Calculated properties

| formula | space group | case | theory | remark | result | measured |
|---|---|---|---|---|---|---|
| Zn$_{2}$AlGa$_{3}$O$_{8}$ | R$\bar{3}$m, No. 166 | - | LDA | doubtful: it includes the strain energy of another functional's geometry | energy of mixing from ZnGa2O4 and ZnAl2O4 in the Fd-3m structure 5.516 meV/atom | - |
| SnGeTe$_{4}$ | P$\bar{4}$2c, No. 112 | - | optB88-vdW | doubtful: it includes the strain energy of another functional's geometry | energy of formation -0.01 eV per atom | - |
| Mg2STe | I-42d | at 3 GPa | HSE | - | theoretical smallest direct gap 3.584 eV | - |
| Cd5HgZn2S8 | P3m1 | - | GGA-PBEsol | - | mean electron mass 0.11 electron masses | - |
| 2H-SnS2 | P-3m1 | -0.8% uniaxial strain along [11-20] | r²SCAN+D3(BJ) | - | theoretical band gap 1.76 eV | SnS2 (P-3m1): band gap 2.22 eV (single crystal, n-type, grown by chlorine vapor transport) |
| delafossite CuInO2 | R-3m | +3.6% shear strain between [0001] and [1-100] | r²SCAN | - | lowest optical phonon at the zone centre (negative if imaginary) 126.4 cm⁻¹ | - |
| La$_{3}$Sb$_{2}$Te | P$\bar{3}$m1, No. 164 | - | WC | - | density of states within about 0.2 eV of the Fermi level 0.396 states/eV per atom | - |
| Rb$_{4}$Au$_{2}$HCl | P2/m, No. 10 | - | LMBJ | doubtful | hole mass (harmonic mean over directions) 1.737 m_e | - |
| SrBi$_{2}$O$_{4}$ | C2/m, No. 12 | +2% uniaxial strain along [001], other dimensions held | PET-MAD-S 1.6+D3(BJ) (machine-learned potential) | without LO-TO splitting | top optical phonon 675 cm⁻¹ | - |
| Y$_{2}$Cu$_{3}$Ga | Cm, No. 8 | - | GGA-PBEsol | - | bulk modulus 92 GPa | - |
| KLiBe$_{2}$As$_{2}$ | P$\bar{3}$m1, No. 164 | - | mBEEF | - | hole mass (harmonic mean over directions) 0.380 m_e | - |
| Ni3ZnSi2 | P6/mmm | - | r²SCAN | - | lattice constant a 4.919 Å; lattice constant c 3.682 Å; density 6.407 g/cm³; mean distance to the nearest neighbour 2.347 Å | - |
| LaCuPt$_{2}$Zn$_{2}$ | Cccm, No. 66 | - | r²SCAN | - | density 11.49 g/cm³; mean distance to the nearest neighbour 2.653 Å; lattice constant a 5.311 Å; lattice constant b 9.703 Å; lattice constant c 8.111 Å; mean distance from Cu to its 8 nearest neighbours 2.626 Å | - |
| PtTe5 | Cmmm | - | r²SCAN+rVV10 | - | energy of formation -0.14 eV per atom | - |
| NaO$_{2}$Cl | Cmcm, No. 63 | - | HSE | - | theoretical smallest direct gap 4.807 eV | - |
| NiAgCu2 | I-4m2 | - | r²SCAN | - | density of states within about 0.2 eV of the Fermi level 0.450 states/eV per atom; mean Fermi velocity 5.994 10⁵ m/s; Drude plasma energy (mean over directions) 6.132 eV; Drude plasma energy (in the basal plane) 6.037 eV; Drude plasma energy (along c) 6.319 eV; resistivity times mean free path, ρλ (mean over directions) 8.604 10⁻¹⁶ Ω m² | - |
| PbHgZn2S4 | R3m | on the lattice of CdHgZn2S4 | MACE-MPA-0 (machine-learned potential) | - | lowest optical phonon at the zone centre (negative if imaginary) -26.01 cm⁻¹ | - |
| ZrNbC | P$\bar{6}$2m, No. 189 | - | WC | doubtful: it includes the strain energy of another functional's geometry | energy of formation -0.14 eV per atom | - |
| RbTl$_{2}$CO$_{3}$F | P2$_{1}$/m, No. 11 | - | GGA-PBEsol | - | mean electron mass 0.94 electron masses | - |
| MgBeHg2Te4 | I-42m | - | LDA | - | energy of formation -0.33 eV per atom | - |
| ReSi | P2$_{1}$3, No. 198 | - | HSE12s | - | theoretical band gap 0.00 eV | band gap 0 eV (FeSi type, a metal, no gap) |
| Rb$_{2}$KPdCl$_{5}$F | Cm, No. 8 | - | r²SCAN | - | volume 27.3 Å³ per atom | - |
| Hg$_{3}$Mg$_{4}$Se$_{7}$ | R3, No. 146 | - | HSE | - | density 5.375 g/cm³; mean distance to the nearest neighbour 2.596 Å; lattice constant a 11.31 Å; lattice constant c 10.47 Å; mean distance from Mg to its 4 nearest neighbours 2.579 Å | - |
| SiO$_{2}$ | P1, No. 1 | - | HSE | - | volume 17.1 Å³ per atom | volume 14.74 Å³/atom (diffraction) |